DFT results

When Al2CuCo (Pmc21, orthorhombic) is calculated with PET-OMat-S (machine-learned potential), the enthalpy of formation is -0.3 eV atom⁻¹. When BiRuO3 (Pm-3m, cubic) is calculated with DFT-PBEsol, the N(E) within ~0.2 eV of EF is 0.739 states/eV per atom, the spin polarization P close to the Fermi level is -36.91 % and the largest on-site spin moment is 0.639 μ_B. When antimony(III) telluride (R-3m, rhombohedral) is calculated with optB88-vdW, the Hill shear modulus is 13.83 GPa, the VRH-averaged elastic modulus E is 33.15 GPa, the elastic stiffness coefficient c11 is 65.54 GPa, the elastic stiffness coefficient c12 is 17.10 GPa, the elastic stiffness coefficient c13 is 11.26 GPa and the elastic stiffness coefficient c33 is 11.96 GPa. Experimentally, Sb2Te3 (R-3m) has a shear modulus of 18 GPa (polycrystal, 300 K, resonant ultrasound) and a Young's modulus of 45 GPa (polycrystal, 300 K, resonant ultrasound). We ran DFT (r2SCAN) on Au2ClBr (P3m1, trigonal) and found that its volume per atom is 26 A^3/atom. When CuPt-ordered In2AsSb (R3m) (+1.6% biaxial strain in the (11-20) plane) is calculated with DFT-PBEsol, the ΔE vs. the undeformed cell is 4.432 meV atom⁻¹ and the ⟨σ∥⟩ (tension positive) is 1.415 GPa. When VTiO4 (Pc, monoclinic) (+1.5% uniaxial strain along [001], other dimensions held) is calculated with DFT-PBE, the mean NN distance is 1.850 Å, the shortest V–neighbor distance in the first coordination shell is 1.847 Å and the longest V–neighbour distance in the first coordination sphere is 2.062 Å. When Zr2SnBaO6 (P4/mmm, tetragonal) (at 8 GPa) is calculated with DFT-PBEsol, the ΔV/V0 is -4.278 %. When B1 magnesium oxide (+1.6% biaxial strain in the (001) plane) is calculated with DFT-PBEsol, the min. optical phonon freq. at Γ (imag. as negative) is 343.0 cm^-1, the mean high-frequency relative permittivity is 3.194, the directionally averaged long-wavelength refractive index is 1.787 and the optical birefringence (extraordinary minus ordinary) is -0.017. In experiments on unstrained MgO (Fm-3m), the refractive index is 1.737 (polycrystal, at 587.6 nm, hot-pressed, Irtran 5). In experiments on unstrained MgO (cubic, Fm-3m), the electronic permittivity is 2.964. When lithium strontium orthosilicate (P3121, trigonal) is calculated with DFT-PBEsol, the unit-cell parameter a is 5.012 Å, the unit cell dimension c is 12.42 Å, the ρ is 3.569 g cm⁻³, the mean NN distance is 1.833 Å, the shortest O–neighbor distance in the first coordination shell is 1.649 Å and the longest O–neighbour distance in the first coordination sphere is 1.655 Å. Experimentally, it has a = 5.023, c = 12.457 Å. We ran DFT-PBEsol on PbSi4C5 (P3m1) and found that its enthalpy of formation is 0.2 eV atom⁻¹. When VMo2Ta3C6 (Pm, monoclinic) (-3% biaxial strain in the (100) plane) is calculated with DFT-PBE, the longest C–neighbour distance in the first coordination sphere is 2.347 Å and the out-of-plane strain ε⊥ for the (100) orientation is 2.597 %. When NiFeBi2O6 (R3, rhombohedral) (+1.5% uniaxial strain along [0001]) is calculated with DFT-PBEsol, the unit-cell parameter a is 5.437 Å, the unit cell dimension c is 13.37 Å, the ρ is 9.151 g cm⁻³, the mean NN distance is 2.005 Å, the shortest Ni–neighbor distance in the first coordination shell is 1.980 Å and the longest Ni–neighbour distance in the first coordination sphere is 2.062 Å.